Simulation summary

With HSE06, we obtain for Cs2CaCd2S4 (C2/m) (on the lattice of Cs2CaCd2Se4) a computed band gap of 2.80 eV.

With r²SCAN, we obtain for Pd3CuAu2In6 (R-3) a computed band gap of 0.00 eV.

With r²SCAN, we obtain for Li2TeO3 (P321) a computed band gap of 3.15 eV.

With HSE06, we obtain for TaCo2Ga (Fm-3m) a computed band gap of 0.00 eV.

With r2SCAN+D3(BJ), we obtain for Ag2 Cs1 K1 O4 (C2) ((001)-plane biaxial strain: -1%) a computed band gap of 1.55 eV.

With HISS, we obtain for Au1 Li1 Nb1 (Cmme) (12 GPa) a computed band gap of 0.00 eV.

With HSE06, we obtain for SrZnOS (P63mc) a computed band gap of 3.82 eV.

Calculations on MoPt2 (Immm) (+0.8% biaxial strain in the (100) plane) with HISS yield a computed band gap of 0.00 eV.

With HSE12, we obtain for Pd1 Te1 Y2 (R3m) a computed band gap of 0.00 eV.

With PBEsol, we obtain for Ag1 Li2 S4 Sb1 (I4̄2m) (in the Li₂AgAsS₄ lattice) a computed band gap of 1.47 eV.

With M08-SO, we obtain for GaAl3N4 (C2/m) (-1% biaxial strain in the (001) plane) a computed band gap of 7.90 eV. Experimentally, Al0.75Ga0.25N (alloy, wurtzite, P63mc) has a band gap of 5.25 eV (film, 300 K, deep-UV photoluminescence).

With PBEsol0+SOC, we obtain for Li1 Nb1 O6 Sc2 (R3) a computed band gap of 6.26 eV.

With LDA, we obtain for Al1 Li1 Se2 (I4̄2d) a computed band gap of 2.95 eV. Experiment gives Al1 Li1 Se2 (Pna21) a band gap of 3.6 eV (powder, optical band gap).

Calculations on HfZrSnTe6 (P3m1) with optPBE-vdW yield a computed band gap of 0.00 eV.

Calculations on Cr2 La2 O3 Se2 (I4/mmm) (in the La₂Cr₂O₃S₂ lattice) with PBEsol+U yield a computed band gap of 0.00 eV.

With DSH, we obtain for Al1 P1 S1 Se3 (P1) a computed band gap of 2.94 eV.

Calculations on Zn4SeS3F4 (P1) with HSEsol yield a computed band gap of 3.04 eV.

Calculations on Hg2 Mn1 S2 Se2 Zn1 (P1) with M06-SX yield a computed band gap of 1.54 eV.

Calculations on C1 Mg1 Ti1 Zr2 (P4/mmm) with LDA yield a computed band gap of 0.00 eV.

With LDA, we obtain for In3Al2GaSb6 (P31m) (+1.5% biaxial strain in the (0001) plane, other dimensions held) a computed band gap of 0.00 eV.

Calculations on In7As2Sb5 (R3m) with r2SCAN+D3(BJ)-ATM yield a computed band gap of 0.00 eV.

With optB86b-vdW, we obtain for As2 Au1 In3 Te2 (P4̄m2) a computed band gap of 0.00 eV.

With vdW-DF3-opt1, we obtain for Ga2 S1 Se1 Te1 (Cc) a computed band gap of 1.58 eV.

With HSE06, we obtain for Al2In2PAsSb2 (Fmm2) (+1% uniaxial strain along [100]) a computed band gap of 0.93 eV.